First-principles data

| Crystal | Symmetry | System | Functional | Remark | Result | experiment |
|---|---|---|---|---|---|---|
| K6Li4Ba5Mg5H30 | R3m, No. 160 | - | r2SCAN+U ΔSCF, scaled to measurement | - | estimated energy of Ce³⁺'s lowest 4f-5d absorption 2.37 eV | - |
| Sr2HfZrO6 | P21/c, No. 14 | - | DFT (r2SCAN) | - | shear modulus 93 GPa; Young's modulus 234 GPa | - |
| Ag4Cd2Al3 | P63/mmc, No. 194 | (0001) surface plane | DFT (r2SCAN) | - | work function 4.3 eV | - |
| HgZnSn2P4 | I-4, No. 82 | - | hybrid DFT (HSE06) | - | volume 24 Å³/atom | - |
| Zn3(BO3)2 | Pnnm | (100) surface, against: CdTe | r2SCAN+rVV10 | - | semilocal ionisation energy 5.48 eV; semilocal electron affinity 2.09 eV | - |
| Ta3NbAs4 | Pmm2 | (112) surface | DFT (r2SCAN) | - | surface energy 2.0 J/m2 | - |
| PuGa3 | P63/mmc | interstitial H | DFT (r2SCAN) | - | binding energy of one added H atom 0.00 eV; volume that one added H atom takes up 2.6 Å³; change of the cell's net moment with one H atom added 0.18 μB | - |
| Mn2FeRh3 | P-3m1, No. 164 | neutral V_Fe, Fe-rich | DFT (r2SCAN) | - | formation energy 3.1 eV | - |
| Mg3AsN | Imma, No. 74 | - | r2SCANh | - | calculated least direct gap 2.52 eV; calculated band gap with spin-orbit coupling 2.45 eV; density 3.63 g/cm³; energy above competing phases -38 meV/atom | - |
| Ga7Ge9Te8 | R3m | (0001) surface | DFT (LDA) | - | surface energy 0.1 J/m2 | - |
| Sr4Zn3Si3O13 | P-43n, No. 218 | - | DFT (r2SCAN) | - | magnetic moment 0.0 μB/atom | - |
| SrCa2SnTe4 | I4/mmm, No. 139 | H_i | r2SCAN, against HSE06's band edges | - | defect's donor level, below the conduction-band bottom 0.67 eV; defect's acceptor level, above the valence-band top 0.63 eV; defect's deepest level, from the nearer band edge 0.63 eV; formation energy of interstitial H⁺ at the valence-band top 1.18 eV | - |
| Bi2Sc3SbO12 | P2/c, No. 13 | gap: HSE06, wavelength: 589, thickness: 500 | r2SCAN with spin-orbit coupling, by independent particles and with the shift to HSE06's gap | - | spread of the onset of absorption between polarisations with spin-orbit coupling 0.29 eV; absorption coefficient at 589 nm with spin-orbit coupling 0 per μm; limiting solar efficiency of a film 500 nm thick with spin-orbit coupling 3.9 %; electronic permittivity by independent particles with spin-orbit coupling 4.53; Abbe number with spin-orbit coupling 15.9 | - |
| ZnTiMoO6 | Pbcn | - | hybrid DFT (HSE06) | - | magnetic moment 0.0 μB/atom | - |
| TiMnSi2 | Pbam, No. 55 | dilute As impurity | DFT (r2SCAN) | - | heat of solution of As -0.34 eV; heat of solution of As at saturation 0.43 eV; change of volume by one atom of As 2.4 Å³; excess of the heat at saturation over that from the element 0.77 eV | - |
| Li3PO4 | I-42m, No. 121 | - | DFT (r2SCAN) | - | shear modulus 48 GPa; Young's modulus 119 GPa | - |
| Co2Ni8Pt5 | C2/m, No. 12 | - | DFT (r2SCAN) | - | calculated band gap 0.0 eV | - |
| LiMgZnAlS4 | I-4, No. 82 | - | DFT (r2SCAN) | - | electrons' distance to the next band at their edge 0.01 eV; holes' least distance to the next band, among the states near their edge 0.01 eV; hole mass in the lightest direction 1.22 mₑ; hole mass in the heaviest direction 1.49 mₑ; distance from the holes' edge to the other spin's 0.00 eV; holes' distance to the next band at their edge 0.07 eV | - |
| K2SrNi4Ge4 | I4/mmm, No. 139 | - | DFT (r2SCAN) | - | bulk modulus 15 GPa | - |
| Ca6SnTe7F42 | R3, No. 146 | (3-2-12) surface plane | DFT (r2SCAN) | perhaps lowered by a distortion | surface energy 0.2 J/m2 | - |
| CuCo2O4H | R-3m, No. 166 | - | r2SCAN+U | - | calculated least direct gap 2.53 eV | - |
| CsScTe2 | R-3m, No. 166 | - | hybrid DFT (HSE06) | - | calculated band gap 1.5 eV | - |
| KVTeO6 | P-31c, No. 163 | (0001) surface plane | DFT (r2SCAN) | - | surface energy 0.3 J/m2 | - |
| Ta3Co4Be7B | Fm-3m, No. 225 | - | DFT (r2SCAN) | - | bulk modulus 217 GPa | - |
| Hf9Hg5C8 | C2/m | face: (1 1 -11) | DFT (r2SCAN) | - | share of the equilibrium shape on {1 1 −11} 16 % | - |
| CaSi4O9 | C2, No. 5 | - | DFT (r2SCAN) | - | magnetic moment 0.0 μB/atom | - |
| SrFeSi4O10 | P4/ncc | - | r2SCAN+U | the magnetic order is undecided | magnetic moment 0.2 μB/atom | - |
| pyrochlore Pb2Os2O7 | - | - | DFT (r2SCAN) | - | formation energy -1.2 eV/atom | - |
| Ta2WCo3Ga2As | C222, No. 21 | (301) surface plane, no spin | DFT (r2SCAN) | - | surface energy 2.7 J/m2 | - |
| Zr7Sn16TcO47F | Cm, No. 8 | - | PBE0 | - | formation energy -2.1 eV/atom | - |
| Li3SrMnN3 | R-3, No. 148 | - | DFT (r2SCAN) | - | volume 12 Å³/atom | volume = 11.82 Å³/atom (diffraction) |
| SrAl3 | Cmcm, No. 63 | (131) surface plane | DFT (r2SCAN) | - | surface energy 0.9 J/m2 | - |